rhombohedral bismuth iron oxide was studied in GGA-PBE, where its formation energy equals -1.2 eV/atom.

In3As2Sb (I-4m2, no. 119) was studied in r²SCAN, where its formation energy equals -0.3 eV/atom.

Within GGA-PBE, Hf2SiN4 (Imma, no. 74) (remark: doubtful: it includes the strain energy of another functional's geometry) is found to have a formation energy of -1.1 eV/atom.

CuBaF2Cl2 (R-3m, no. 166) was studied in GGA-PBEsol, where its formation energy equals -1.7 eV/atom.

Within PET-OMat-S (machine-learned potential), Ga5AlSb6 (R3) is found to have a formation energy of -0.1 eV/atom.

LiAgSe (F-43m) was studied in PBE+D3(BJ), where its formation energy equals -0.7 eV/atom.

Experiment gives GeSe (Pnma) a formation enthalpy of -50.3 kJ/mol, or -0.26066 eV/atom (298.15 K). rock salt germanium(II) selenide was studied in LDA, where its formation energy equals -0.2 eV/atom.

In experiments on Sb4GeTe7 (P-3m1), the formation enthalpy is -0.11687 eV/atom (layered tetradymite-like, 298 K, silver-saturated, extrapolated from 455-505 K, EMF of galvanic cells). trigonal Sb4GeTe7 was studied in LDA, where its formation energy equals -0.1 eV/atom.

SnPb3O (Pm-3m, no. 221) was studied in GGA-PBEsol, where its formation energy equals -0.3 eV/atom.

Within GGA-PBE, Cu2Co2RhB2 (Pbam, no. 55) is found to have a formation energy of -0.1 eV/atom.

SnTiPbSrSe6 (F-43m, no. 216) was studied in vdW-DF-cx (remark: doubtful: it includes the strain energy of another functional's geometry), where its formation energy equals -0.7 eV/atom.

SnSSe (P2/m, no. 10) was studied in PBE+D3(BJ), where its formation energy equals -0.5 eV/atom.

Measurements on Ge3N4 (phase not stated) find a formation enthalpy of -15.1 kcal/mol (298 K). Within GGA-PBEsol, beta-trigermanium tetranitride (P6_3/m, no. 176) (started as P63/m) (remark: doubtful: it includes the strain energy of another functional's geometry) is found to have a formation energy of -0.2 eV/atom.

Within PET-OMat-S (machine-learned potential), TiNbRu4Al2 (R-3m) is found to have a formation energy of -0.7 eV/atom.

Within MACE-MPA-0 (machine-learned potential), Cu3BeO4 (Cm, no. 8) is found to have a formation energy of -1.1 eV/atom.

Measurements on HfTiO4 (orthorhombic alpha-PbO2 type, disordered, Pbcn) find a formation enthalpy of -2034 kJ/mol (powder, 298 K, oxide-melt solution calorimetry with tabulated oxide enthalpies). HfTiO4 (R-3m) was studied in vdW-DF (remark: doubtful: it includes the strain energy of another functional's geometry), where its formation energy equals -3.3 eV/atom.

Within PET-OMat-S (machine-learned potential), HfSi2C3 (I-4m2, no. 119) is found to have a formation energy of -0.1 eV/atom.

Within GGA-PBEsol, NbTa2N3 (P3, no. 143) is found to have a formation energy of -1.4 eV/atom.

Sn2PbSrO6 (I-42m, no. 121) was studied in LAK (remark: doubtful: it includes the strain energy of another functional's geometry), where its formation energy equals -2.2 eV/atom.

Within MACE-MPA-0 (machine-learned potential), HfTiCrN3 (I4mm, no. 107) is found to have a formation energy of -1.3 eV/atom.

Within GGA-PBE, titanium orthosilicate (F-43m, no. 216) is found to have a formation energy of -2.8 eV/atom.

Within SevenNet-0 (machine-learned potential), BiAgO2 (R-3m, no. 166) is found to have a formation energy of -0.7 eV/atom.

Within PW91, Cr2SSe (P3m1) is found to have a formation energy of -0.3 eV/atom.

Within SevenNet-0 (machine-learned potential), LaScO3 (R3c, no. 161) is found to have a formation energy of -3.6 eV/atom.